Within HSE06@PBE, ordered Sn0.5Ge0.5O in P4/nmm, No. 129 is found to have a theoretical largest gap near EF of 1.752 eV and a theoretical occupied-unoccupied gap of 1.752 eV. Within HSE06@PBE, a neutral Ta antisite on the Nb site (Ta(Nb)) in ordered YTa0.5Nb0.5O4 in C2, No. 5 (supercell size: 48 atoms) is found to have a theoretical largest gap near EF of 5.700 eV and a theoretical occupied-unoccupied gap of 5.700 eV. Within LDA, ordered Cd0.5Zn0.5S0.5Se0.5 in P3m1, No. 156 is found to have a theoretical largest gap near EF of 0.390 eV and a theoretical occupied-unoccupied gap of 0.390 eV. In experiments on Cd0.5Zn0.5S0.5Se0.5 (wurtzite, P63mc), the band gap is 2.43 eV (film, 300 K, optical transmission). Bi substituting for Ti in ZrTiO4 in P21 (1 in 4) was studied in WC, where its theoretical largest gap near EF equals 1.954 eV and its theoretical occupied-unoccupied gap equals 0.000 eV. In the lab, undoped ZrTiO4 (alloy, Pbcn) shows a band gap of 3.65 eV (diffuse reflectance at room temperature). Within HSE06, Cu on the Ni site (Cu(Ni)) in CsNiCl3 in P63/mmc, No. 194 (x_Cu = 25%) (remark: doubtful) is found to have a theoretical largest gap near EF of 2.502 eV. Experiment gives undoped CsNiCl3 (P63/mmc) an optical gap of 3.51 eV (powder, diffuse reflectance). Sc on the Hf site (Sc(Hf)) (site 1 of 2) in ordered Hf0.75Zr0.25O2 in Amm2, No. 38 (substitution level 1/6) was studied in PBEsol (remark: doubtful: the moment doesn't fit the electron count, so bands are partly filled on this k-mesh), where its theoretical largest gap near EF equals 4.063 eV and its theoretical occupied-unoccupied gap equals 0.000 eV. Within PBEsol, Zn substituting for Na in NaBiSSe in R3m (1 in 7) (remark: doubtful: the moment doesn't fit the electron count, so bands are partly filled on this k-mesh) is found to have a theoretical largest gap near EF of 1.111 eV and a theoretical occupied-unoccupied gap of 0.000 eV. In on the Sn site (In(Sn)) in SrSnS3 in Pnma, No. 62 (x_In = 25%) was studied in AM05 (remark: doubtful), where its theoretical largest gap near EF equals 0.365 eV.